Computed values

In2GaSe3 (C2/m), -4.5% isotropic strain within the (001) plane / PBEsol+D3 / theoretical band gap: 1.00 eV
CdSnO3 (R3c) / HSE06@PBE / theoretical band gap: 2.33 eV [measured: CdSnO3 (Pnma): band gap 3.0 eV (powder)]
La2PtPdBi2 (R3m) / PBE (remark: without LO-TO splitting) / highest zone-center phonon: 138 cm-1
Sn3Ge6Si (R3m), +1% isotropic strain within the (0001) plane / GFN1-xTB (tight binding) / volume: 26.8 Å³/atom
HoAs (Fm-3m) / PBE / volume: 24.8 Å³/atom [measured: volume 24.02 Å³/atom (diffraction)]
Ag2In3 (C2/m), under an applied pressure of 1 GPa / r2SCAN (remark: doubtful: the k-mesh, or the interpolation on it, may be too coarse) / density of states within about 0.2 eV of the Fermi level: 0.337 states/eV per atom
MgCd3S2Te2 (P3m1), at the lattice parameters of MgZn3S2Te2 / PET-OMAD-S (machine-learned potential) (remark: without LO-TO splitting) / highest zone-center phonon: 401 cm-1
Nb2S5 (I4/mmm) / GFN1-xTB (tight binding) / density of states within about 0.2 eV of the Fermi level: 0.692 states/eV per atom
LaAg (Pm-3m) / PBEsol / volume: 26.5 Å³/atom [measured: volume 26.58 Å³/atom (diffraction)]
Cd2BiCl (P-6m2) / PET-OMat-S (machine-learned potential) (remark: without LO-TO splitting) / highest zone-center phonon: 155 cm-1
In6WO12 (R-3), +3% isotropic strain within the (0001) plane / PET-OMat-S+D3(BJ) (machine-learned potential) / volume: 13.1 Å³/atom [measured: unstrained In6WO12 (R-3): volume 12.19 Å³/atom (diffraction)]
PbPSe3, ultrathin sheet, at the lattice parameters of PbPTe3 / HSE06@PBE / electron affinity: 4.42 eV